## hexagonal N2NbY (P63/mmc)
HISS results
remark: without LO-TO splitting
highest Γ-point phonon frequency: 719 1/cm

## rutile O2Sn (P42/mnm)
DFT (PBEsol) results
remark: without LO-TO splitting
highest Γ-point phonon frequency: 733 1/cm
observed: highest zone-centre phonon = 773 cm⁻¹ (rutile (cassiterite), Raman)

## cubic N2PRb (Fd-3m)
rVV10 results
remark: without LO-TO splitting
highest Γ-point phonon frequency: 1225 1/cm

## monoclinic GaSSeTl (C2/m), under uniaxial strain of +1.5% in the [100] direction
r2SCAN+rVV10 results
remark: without LO-TO splitting
highest Γ-point phonon frequency: 305 1/cm

## trigonal Co2P2Ta (P-3m1)
PET-OMat-S (machine-learned potential) results
remark: without LO-TO splitting
highest Γ-point phonon frequency: 432 1/cm

## trigonal SiTa2 (P-3m1), -2% equibiaxial strain in (10-10)
MACE-MPA-0 (machine-learned potential) results
remark: without LO-TO splitting
highest Γ-point phonon frequency: 389 1/cm

## orthorhombic Li2O (Pnma), (001)-plane biaxial strain: +2.4%, cell clamped out of plane
r2SCAN+D3(BJ)-ATM results
remark: without LO-TO splitting
highest Γ-point phonon frequency: 676 1/cm
observed: unstrained Li2O (antifluorite, Fm-3m): highest zone-centre phonon = 520 cm⁻¹ (powder, Raman spectroscopy)

## tetragonal AlNiTa4 (I422)
EAM (force field) results
remark: without LO-TO splitting
highest Γ-point phonon frequency: 360 1/cm

## cubic MoPtTiV (F-43m)
DFT (PBEsol) results
remark: without LO-TO splitting
highest Γ-point phonon frequency: 249 1/cm

## monoclinic Mg2MoO8Sc2W (C2/m), P = 15 GPa
HISS results
remark: not the ground state; without LO-TO splitting
highest Γ-point phonon frequency: 740 1/cm

## rhombohedral S5SeSn3 (R3)
r2SCAN+D3(BJ) results
remark: without LO-TO splitting
highest Γ-point phonon frequency: 336 1/cm

## triclinic CuO6V2 (P-1), +1% strain along the [001] axis, no transverse cell relaxation
DFT (PBEsol) results
remark: without LO-TO splitting
highest Γ-point phonon frequency: 944 1/cm

## trigonal S2Sc2Te (P-3m1)
DFT (PBEsol) results
remark: without LO-TO splitting
highest Γ-point phonon frequency: 316 1/cm

## tetragonal NbNi2Si3 (P-4m2), cell parameters taken from VNi2Si3
DFT (r2SCAN) results
remark: without LO-TO splitting
highest Γ-point phonon frequency: 424 1/cm

## tetragonal BaC2Fe2 (I4/mmm), -3% equibiaxial strain in (001)
DFT (PBEsol) results
remark: without LO-TO splitting
highest Γ-point phonon frequency: 644 1/cm

## orthorhombic CdO3Sr2 (Imm2), +2.4% equibiaxial strain in (001)
DFT (PBEsol) results
remark: without LO-TO splitting
highest Γ-point phonon frequency: 450 1/cm

## AgBTe2 (C2/m)
PET-MAD-S 1.6 (machine-learned potential) results
remark: without LO-TO splitting
highest Γ-point phonon frequency: 939 1/cm

## monoclinic Ag3CuIn2 (Pm)
hybrid DFT (HSE06) results
remark: without LO-TO splitting
highest Γ-point phonon frequency: 165 1/cm

## cubic Hf2InMg (Fm-3m)
DFT (LDA) results
remark: without LO-TO splitting
highest Γ-point phonon frequency: 255 1/cm

## orthorhombic Cd2MgSeTe2 (Imm2)
DFT (PBEsol) results
remark: without LO-TO splitting
highest Γ-point phonon frequency: 263 1/cm

## tetragonal CdPb4Te5 (I4/mmm)
PET-OMat-S (machine-learned potential) results
remark: without LO-TO splitting
highest Γ-point phonon frequency: 118 1/cm

## tetragonal Na2RbSe4Ta (I-42m)
PET-OMat-S (machine-learned potential) results
remark: without LO-TO splitting
highest Γ-point phonon frequency: 267 1/cm

## Cu2SnSiP4 (I-4)
DFT (PBEsol) results
remark: without LO-TO splitting
highest Γ-point phonon frequency: 451 1/cm

## trigonal Au2MgSnZn (P3m1), cell parameters taken from MgAu2ZnAl
PET-MAD-S 1.6 (machine-learned potential) results
remark: without LO-TO splitting
highest Γ-point phonon frequency: 310 1/cm